Computed values

Formula	Symmetry	Functional	Result	experiment
TaCo₂Al₅	I4/mmm, #139	the RPA on formation and cohesion (on r²SCAN's orbitals)	cohesive energy in the random-phase approximation 4.50 eV per atom	-
Hf5MnRu4	P4/mmm	the RPA on formation and cohesion (on r²SCAN's orbitals)	cohesive energy in the random-phase approximation 6.74 eV per atom	-
chalcopyrite BeSiP₂	-	the RPA on formation and cohesion (on r²SCAN's orbitals)	cohesive energy in the random-phase approximation 4.08 eV per atom; RPA formation energy -0.50 eV per atom	-
Ba₄Cd	I4/mmm, #139	the RPA on formation and cohesion (on r²SCAN's orbitals)	cohesive energy in the random-phase approximation 1.74 eV per atom; RPA formation energy -0.105 eV per atom	-
SrSbF₅	Pbcm, #57	the RPA on formation and cohesion (on r²SCAN's orbitals)	cohesive energy in the random-phase approximation 4.30 eV per atom; RPA formation energy -3.17 eV per atom	-
ZrTiW₄	F4̄3m, #216	the RPA on formation and cohesion (on r²SCAN's orbitals)	cohesive energy in the random-phase approximation 7.37 eV per atom	-
NH₄HCO₂	Pc, #7	the RPA on formation and cohesion (on r²SCAN's orbitals)	cohesive energy in the random-phase approximation 3.84 eV per atom; RPA formation energy -0.68 eV per atom	formation enthalpy = -567.5 kJ/mol (quoted from a thermochemical compilation)
Ta₂NbRe	Fm3̄m, #225	the RPA on formation and cohesion (on r²SCAN's orbitals)	cohesive energy in the random-phase approximation 8.01 eV per atom; RPA formation energy -0.264 eV per atom	-
beta-sodium azide	-	the RPA on formation and cohesion (on r²SCAN's orbitals)	cohesive energy in the random-phase approximation 3.81 eV per atom; RPA formation energy 0.02 eV per atom	formation enthalpy = 21.7 kJ/mol (298.15 K)
Ag₂HgSiTe₄	I4̄2m, #121	the RPA on formation and cohesion (on r²SCAN's orbitals)	cohesive energy in the random-phase approximation 2.52 eV per atom; RPA formation energy -0.11 eV per atom	-
Ca₂As	I4/mmm, #139	the RPA on formation and cohesion (on r²SCAN's orbitals)	cohesive energy in the random-phase approximation 3.02 eV per atom	-
Al₄SiC₄	P6₃mc, #186	the RPA on formation and cohesion (on r²SCAN's orbitals)	cohesive energy in the random-phase approximation 5.34 eV per atom; RPA formation energy -0.26 eV per atom	-